DFT results

With r2SCAN+D3(BJ), we obtain for Ga2SeS (R3m) a lowest optical-branch frequency at the BZ center (negative for an imaginary mode) of 20.43 cm-1.

Calculations on In2Hf2N (R-3m) with PET-MAD-S 1.6 (machine-learned potential) yield an E_f of -0.93 eV atom⁻¹.

With r²SCAN, we obtain for PbSnRh4Fe2 (Cmmm) a mean Pb–neighbor distance (12 nearest neighbors) of 2.810 Å.

With SCAN, we obtain for FeGaGe (F-43m) a V/N of 14.6 Å3/atom.

With GGA-PBEsol, we obtain for Al8Mg (I4/mmm) a bulk modulus K of 75 GPa.

In experiments on unstrained Mn3Ge (D0_22, I4/mmm), the saturation moment per atom is 0.23 μB (298 K, composition Mn3.4Ge). With HSE06, we obtain for hexagonal Mn3Ge (P6_3/mmc) (-2.25% uniaxial strain along [0001], other dimensions held) a net magnetic moment μ of 3.13 Bohr magnetons per atom.

Calculations on IrCsS2 (R-3m) with r²SCAN (remark: doubtful) yield a D(E) averaged from about 0.2 eV below to about 0.2 eV above E_F of 0.437 states/eV per atom.

Calculations on AuSrGe3 (I4mm) with SOGGA yield a lowest optical-branch frequency at the BZ center (negative for an imaginary mode) of 71.74 cm-1.

With LDA, we obtain for Ca2RbCsSb2 (P4mm) a V/N of 38.7 Å3/atom.

With PET-OMat-S (machine-learned potential), we obtain for SnGe2Si5 (Pmm2) (-3.6% biaxial strain in the (100) plane) an energy difference ΔE with respect to the unstrained lattice of 29.81 meV atom⁻¹ and an average in-plane normal stress (+ tensile, − compressive) of -5.837 GPa.

Calculations on Ga3Ni2Pt (P4/mmm) with HSE06 yield an E_f of -0.51 eV atom⁻¹.

Experiment gives unstrained InSb (F-43m) a volume of 33.98 Å³/atom (diffraction). Calculations on super-Cmcm indium antimonide (-1.2% uniaxial strain along [001]) with r2SCAN-L (remark: doubtful: it relaxed to a cell whose proportions differ from the given one's by over 8%) yield a V/N of 28.8 Å3/atom.